{"compound": "Cd₄HgS₅", "space_group": "Cm, #8", "method": "Stillinger-Weber (force field)", "bulk modulus K [GPa]": 62}
{"compound": "Al₄P₃N", "space_group": "Amm2, #38", "method": "MACE-MPA-0 (machine-learned potential)", "bulk modulus K [GPa]": 98}
{"compound": "NiSi", "space_group": "P63/mmc", "method": "DFT (PBEsol)", "bulk modulus K [GPa]": 181, "experiment": "NiSi (Pnma): bulk modulus = 165 GPa (powder, 300 K, synchrotron X-ray diffraction in a diamond anvil cell)"}
{"compound": "gallium nitride", "space_group": "P6₃/mmc, #194", "method": "PET-OMat-S (machine-learned potential)", "bulk modulus K [GPa]": 133, "experiment": "GaN (hexagonal, P63mc): bulk modulus = 188 GPa"}
{"compound": "IrCo₃Si₄", "space_group": "Pm, #6", "method": "PET-OMat-S (machine-learned potential)", "bulk modulus K [GPa]": 191}
{"compound": "TaW", "space_group": "Cmmm", "method": "DFT (PBE)", "bulk modulus K [GPa]": 247}
{"compound": "SnGe", "space_group": "Pmma", "method": "SevenNet-l3i5 (machine-learned potential)", "bulk modulus K [GPa]": 53}
{"compound": "LiMg₂", "space_group": "P6̄2m, #189", "method": "MEAM (force field)", "bulk modulus K [GPa]": 26}